We ran DFT-HSE06 on BeZnCd₂SeTe₃ (Amm2) and found that its atomic volume is 28.6 Å³ per atom.
When Ba2Ag (I4/mmm) is calculated with PET-OMAD-S (machine-learned potential), the atomic volume is 40.8 Å³ per atom.
When C15 TaCr₂ (uniaxial strain ∥ [111]: -1%) is calculated with LAK, the atomic volume is 14.1 Å³ per atom. When unstrained TaCr2 (P63/mmc) is measured, the volume is 14.11 Å³/atom (diffraction).
We ran PBEsol+D3(BJ) on RbNa₂CuS₂ (I4/mmm) and found that its atomic volume is 25.3 Å³ per atom.
When Z-phase TaCrN (P4/nmm) (-1.5% biaxial strain parallel to (001)) is calculated with MACE-MPA-0 (machine-learned potential), the atomic volume is 11.0 Å³ per atom.
When NbTa₅ (Cmmm) is calculated with SevenNet-l3i5 (machine-learned potential), the atomic volume is 18.3 Å³ per atom.
We ran MS-PBEl on TiCu₄Al (Cmmm) and found that its atomic volume is 12.7 Å³ per atom.
We ran DFT-r2SCAN on AgTeF₆ (Fm3̄m) (+0.8% biaxial strain parallel to (111)) and found that its atomic volume is 19.9 Å³ per atom.
When SnSTe (C2/m) (-0.8% biaxial strain parallel to (100)) is calculated with rev-vdW-DF2, the atomic volume is 29.4 Å³ per atom.
We ran DFT (LDA) on VMo (Pm3̄m) and found that its atomic volume is 13.7 Å³ per atom.
We ran DFT-r2SCAN on Ir₃Rh (P4/mmm) and found that its atomic volume is 14.1 Å³ per atom.
When Li5PS (P4/mmm) is calculated with DFT-PBEsol, the atomic volume is 13.9 Å³ per atom.
When boron nitride (F4̄3m) is calculated with MACE-MPA-0+D3(BJ) (machine-learned potential), the atomic volume is 5.9 Å³ per atom. As measured, it has a volume of 5.91 Å³/atom (diffraction).
We ran DFT-PBEsol on TiTaMoRu₃ (P3m1) and found that its atomic volume is 14.8 Å³ per atom.
We ran DFT-PBEsol on In4SiGe3P4 (Cm) and found that its atomic volume is 24.3 Å³ per atom.
We ran MS1 on GaAl₂N₂Sb (I4̄m2) and found that its atomic volume is 15.9 Å³ per atom.
We ran DFT-PBEsol on HgSbOSe (C2) and found that its atomic volume is 21.1 Å³ per atom.
When ScTiMn₄ (F4̄3m) is calculated with PET-OMat-S (machine-learned potential), the atomic volume is 13.2 Å³ per atom.
When cobalt sulfarsenide (Pmn2₁) is calculated with DFT (LDA), the atomic volume is 14.0 Å³ per atom. Measurements on CoAsS (Pca21) find a volume of 14.51 Å³/atom (diffraction).
When NaSbS₃ (Cmc2₁) is calculated with rVV10, the atomic volume is 23.8 Å³ per atom.
We ran DFT-HSE06 on CdGeTeO₆ (P312) and found that its atomic volume is 12.0 Å³ per atom.
We ran r²SCAN+D3(BJ) on orthorhombic silicon diselenide (1 GPa) and found that its atomic volume is 26.2 Å³ per atom. As measured, SiSe2 (Ibam) at ambient pressure has a volume of 28.25 Å³/atom (diffraction).
When Pb₃SnSSe₃ (Cm) is calculated with DFT-r2SCAN, the atomic volume is 28.4 Å³ per atom.
We ran DFT (LDA) on L11 PdAg (R3̄m) and found that its atomic volume is 15.2 Å³ per atom.